Calculated properties

* Cs2O (Pnnm): DFT (PBEsol) lattice parameter a 6.378 Å, cell parameter along the b axis 7.064 Å, c lattice constant 4.202 Å
* Cd3Zn3S4Se2 (P3m1), Al_Zn (next to 4 S), on 1 of 9 sublattice sites: DFT (PBE) lattice parameter a 4.096 Å, c lattice constant 20.26 Å, ⟨d_NN⟩ (dopant site, 4-fold coordination) 2.342 Å, relative change in volume per atom 1.169 %
* Ga3PAs2 (P3m1): DFT (PBEsol) lattice parameter a 3.949 Å, c lattice constant 19.35 Å
* InAlAsSb (R3m): DFT (PBEsol) lattice parameter a 3.885 Å, c lattice constant 20.95 Å, crystal density 6.157 g/cm^3, average nearest-neighbour interatomic distance 2.734 Å, closest atom–atom distance 2.585 Å
* SiGe (R3m), Ga substituting for Si (site 1 of 5), 6.67% Ga: DFT (PBEsol) lattice parameter a 3.932 Å, c lattice constant 47.80 Å, ⟨d_NN⟩ (dopant site, 4-fold coordination) 2.412 Å, relative change in volume per atom 0.355 %
* WMo3S3Se5 (P3m1), Cl substituting for S (site 3 of 3), 1 in 9: r2SCAN+D3(BJ) lattice parameter a 3.258 Å, c lattice constant 25.50 Å, ⟨d_NN⟩ (dopant site, 3-fold coordination) 2.540 Å, relative change in volume per atom 0.342 %
* rock-salt YbSe (Fm-3m): DFT (r2SCAN) lattice parameter a 5.823 Å, crystal density 8.477 g/cm^3, average nearest-neighbour interatomic distance 2.912 Å, average bond length from Se to its 6 closest atoms 2.912 Å; vs experiment: a = 5.93 Å
* GeSiO4 (P2_1): DFT (PBE) lattice parameter a 5.032 Å, cell parameter along the b axis 8.511 Å, c lattice constant 5.141 Å, crystal density 2.848 g/cm^3, average nearest-neighbour interatomic distance 1.643 Å, angle β between the conventional lattice vectors a and c 119.3 deg
* SnSiO4 (Cmmm): DFT (PBEsol) lattice parameter a 6.275 Å, cell parameter along the b axis 6.437 Å, c lattice constant 2.956 Å, crystal density 5.862 g/cm^3, average nearest-neighbour interatomic distance 1.839 Å, closest atom–atom distance 1.761 Å
* Ti7Nb3Si6 (P-62m), Sc_Ti (15-fold site), on 1 of 14 sublattice sites: DFT (r2SCAN) lattice parameter a 7.490 Å, c lattice constant 5.129 Å, ⟨d_NN⟩ (dopant site, 15-fold coordination) 3.052 Å, relative change in volume per atom 1.105 %
* defect chalcopyrite CdGa2Se4: DFT (r2SCAN) lattice parameter a 5.818 Å, c lattice constant 10.82 Å; vs experiment: a = 5.743, c = 10.756 Å (structure refinement)
* Ga5Al2PAs6 (Cm), Zn_Al (site 2 of 2), on 1 of 6 sublattice sites: DFT (PBE) lattice parameter a 6.988 Å, cell parameter along the b axis 4.034 Å, c lattice constant 23.14 Å, ⟨d_NN⟩ (dopant site, 4-fold coordination) 2.460 Å, relative change in volume per atom -0.148 %
* Si2CGe (P3m1), Al_Si (4-fold site), on 1 of 18 sublattice sites: DFT (PBEsol) lattice parameter a 3.372 Å, c lattice constant 6.064 Å, mean dopant–nearest-neighbour distance 1.956 Å, relative change in volume per atom -1.013 %
* HfSeTe (P3m1), As substituting for Se, 1 in 9: PBE+D3(BJ) lattice parameter a 3.786 Å, c lattice constant 6.365 Å, ⟨d_NN⟩ (dopant site, 3-fold coordination) 2.617 Å, relative change in volume per atom -0.448 %
* AlNbO4 (Pnc2): DFT (PBEsol) lattice parameter a 4.822 Å, cell parameter along the b axis 4.601 Å, c lattice constant 5.445 Å
* zinc-blende GaAs (F-43m): DFT (PBE) lattice parameter a 5.768 Å, crystal density 5.008 g/cm^3, average nearest-neighbour interatomic distance 2.497 Å, closest atom–atom distance 2.497 Å; vs experiment: a = 5.653 Å (zincblende, 300 K), density 5.32 g/cm³ (zincblende, 300 K)
* ZrTi2N3 (Immm): DFT (PBE) lattice parameter a 3.094 Å, cell parameter along the b axis 4.392 Å, c lattice constant 9.292 Å, crystal density 6.022 g/cm^3, average nearest-neighbour interatomic distance 2.142 Å, closest atom–atom distance 2.115 Å
* BiRuAl2O6 (R3), Mn_Al (site 2 of 2), 12.5% Mn doping: DFT (PBEsol) lattice parameter a 5.197 Å, c lattice constant 13.43 Å, ⟨d_NN⟩ (dopant site, 6-fold coordination) 1.976 Å, relative change in volume per atom 0.272 %
* CsCl, thin (001)-oriented layer, with a thickness of about 14 Å: DFT (PBEsol) lattice parameter a 4.879 Å, average nearest-neighbour interatomic distance 3.409 Å, thickness between the outermost atoms 10.31 Å
* Ba5Al5Pb (P-6m2), In_Al (3-fold site), on 1 of 15 sublattice sites: DFT (r2SCAN) (remark: doubtful: the k-mesh, or the interpolation on it, may be too coarse) lattice parameter a 6.122 Å, c lattice constant 11.20 Å
* InAl2N3 (P3m1), Ge_Al (site 3 of 4), on 1 of 12 sublattice sites: DFT (PBE) lattice parameter a 3.267 Å, c lattice constant 16.23 Å, ⟨d_NN⟩ (dopant site, 4-fold coordination) 1.941 Å, relative change in volume per atom 1.253 %
* PbSnTe2 (R-3m), Tl substituting for Sn, 14.3% Tl: DFT (PBEsol) lattice parameter a 4.503 Å, c lattice constant 22.08 Å, ⟨d_NN⟩ (dopant site, 6-fold coordination) 3.245 Å, relative change in volume per atom 0.087 %
* Pa3Sb4 (I-43d), Zr substituting for Pa, 8.33% Zr: DFT (r2SCAN) lattice parameter a 9.116 Å, ⟨d_NN⟩ (dopant site, 8-fold coordination) 3.105 Å, relative change in volume per atom -0.930 %
* Zr3Nb2Ga3 (P63/mcm): DFT (PBEsol) lattice parameter a 7.930 Å, c lattice constant 5.392 Å
* MgCdZnO3 (Cm): DFT (PBEsol) lattice parameter a 11.10 Å, cell parameter along the b axis 3.322 Å, c lattice constant 4.722 Å
* CoCu3Al2 (R-3m): DFT (PBEsol) lattice parameter a 3.856 Å, c lattice constant 19.99 Å, crystal density 5.875 g/cm^3, average nearest-neighbour interatomic distance 2.356 Å, closest atom–atom distance 2.316 Å
* NbMo2 (P-3m1), Ta_Nb, 25% Ta doping: DFT (r2SCAN) lattice parameter a 4.510 Å, c lattice constant 2.785 Å, ⟨d_NN⟩ (dopant site, 8-fold coordination) 2.777 Å, relative change in volume per atom 0.106 %
* Cu4In3Sn (Pmm2): DFT (PBE) lattice parameter a 3.557 Å, cell parameter along the b axis 4.151 Å, c lattice constant 9.960 Å, crystal density 8.101 g/cm^3, average nearest-neighbour interatomic distance 2.658 Å, average bond length from Cu to its 9 closest atoms 2.763 Å
* Si3C2Ge (P3m1), Sb_Ge, on 1 of 4 sublattice sites: DFT (PBEsol) lattice parameter a 3.319 Å, c lattice constant 8.914 Å, ⟨d_NN⟩ (dopant site, 3-fold coordination) 2.206 Å, relative change in volume per atom 2.772 %
* CdS (Imm2), In_Cd, biaxial ε_∥ = -1% on (110), doping level 1/16: DFT (PBEsol) lattice parameter a 4.083 Å, cell parameter along the b axis 4.178 Å, c lattice constant 5.775 Å, ⟨d_NN⟩ (dopant site, 4-fold coordination) 2.509 Å, relative change in volume per atom 0.800 %
* Ge3Si3N8 (Pm), Al_Si (site 2 of 3), on 1 of 6 sublattice sites: DFT (PBEsol) lattice parameter a 7.876 Å, cell parameter along the b axis 3.009 Å, c lattice constant 7.893 Å, ⟨d_NN⟩ (dopant site, 4-fold coordination) 1.843 Å, relative change in volume per atom 1.681 %
* KLiTa2O6 (R3), Sr_K, on 1 of 4 sublattice sites: DFT (PBEsol) lattice parameter a 5.558 Å, c lattice constant 13.84 Å, ⟨d_NN⟩ (dopant site, 12-fold coordination) 2.750 Å, relative change in volume per atom 0.245 %